Calculated properties

sodium copper sulfide NaCuS (No. 129) | mBEEF | calculated energy band gap: 1.05 eV
intermetallic Ti<sub>4</sub>GaPb (No. 187) | HSE03 | incompressibility: 124 GPa
Sr<sub>3</sub>SeTe<sub>2</sub> (No. 164) | LDA | electron effective mass m*: 0.34 m_0
In<sub>3</sub>GaP<sub>2</sub>Sb<sub>2</sub> (No. 8) | HSEsol | calculated lowest direct band-gap energy E<sub>dir</sub>: 0.239 eV
intermetallic RuTiAl (No. 107) | HISS | net magnetization: 0.33 Bohr magnetons per atom
barium ruthenium arsenide BaRuAs (No. 129) | r²SCAN+D3(BJ) | N(E) within ~0.2 eV of E<sub>F</sub>: 0.622 states/eV per atom
MgMnC<sub>2</sub>O<sub>6</sub> (No. 148), -1% equibiaxial strain in (10-10) | r2SCAN | largest single-site spin moment (m<sub>max</sub>): 4.438 μ_B | E<sub>strained</sub> − E<sub>unstrained</sub>: 1.265 meV per atom | average in-plane stress (σ<sub>xx</sub> + σ<sub>yy</sub>)/2 (tensile > 0): -2.109 GPa
β-mercury sulfide | PBEsol | average volume per atom: 25.5 Å^3/atom [lab value: volume 25.05 Å³/atom (diffraction)]
NiY2SiO6 (R-3) | DD-r²SCANH | net magnetization: 0.20 Bohr magnetons per atom
intermetallic CoPdAg<sub>2</sub>In (No. 156), +1.6% equibiaxial strain in (0001) | r2SCAN | average volume per atom: 18.5 Å^3/atom
intermetallic LaZnAl (No. 44) | r²SCAN+SOC | average volume per atom: 23.0 Å^3/atom
scandium gallium aluminum nitride ScGaAl<sub>2</sub>N<sub>4</sub> (No. 156) | MACE-MPA-0 (machine-learned potential) | formation energy: -1.22 eV/atom
intermetallic HfRh<sub>2</sub>Cu (No. 123) | r2SCAN | electron-phonon resistivity at 300 K: 21.6 uOhm cm
WMoSi<sub>4</sub>C<sub>6</sub> (No. 156) | r2SCAN | lowest ω<sub>opt</sub>(Γ) (< 0 if imaginary): 67.94 cm⁻¹
B<sub>7</sub>P<sub>2</sub>As<sub>3</sub>Sb<sub>2</sub> (No. 160) | PBEsol | low-frequency dielectric constant: 10.6
Li2SnGeS4 (I-42m) | PET-MAD-S 1.6 (machine-learned potential) (remark: without LO-TO splitting) | highest Γ-point phonon frequency: 393 cm⁻¹